Lattice constant a: calculated and measured

AgIn5Te8 (P-42m): calculated: DFT-r2SCAN 6.282 Å | experiment: 6.195 Å (powder X-ray diffraction); 6.212 Å (polycrystal, powder X-ray diffraction)
Rb2CoF4 (I4/mmm): calculated: DFT-r2SCAN 4.13 Å | experiment: 4.135 Å (K2NiF4 type)
chalcopyrite CuFeS2: calculated: LAK 5.368 Å; MS2 5.262 Å; BEEF-vdW 5.32 Å; DFT-PBE 5.261 Å; DFT-PBEsol 5.15 Å; DFT (LDA) 5.035 Å; DFT-HSE06 5.328 Å; PBE0 5.325 Å | experiment: 5.25 Å (chalcopyrite); 5.29 Å (chalcopyrite, tetragonal, 300 K, powder neutron diffraction); 5.299 Å (chalcopyrite); 5.289 Å (chalcopyrite)
Na3MoO4Cl (P4/nmm): calculated: DFT-r2SCAN 7.456 Å; PBE0 7.505 Å; r2SCAN+rVV10 7.408 Å; DFT-HSE06 7.509 Å; revPBE 7.739 Å; DFT-PBEsol 7.482 Å; DFT-PBE 7.591 Å; DFT (LDA) 7.313 Å | experiment: 7.494 Å (296 K, diffraction)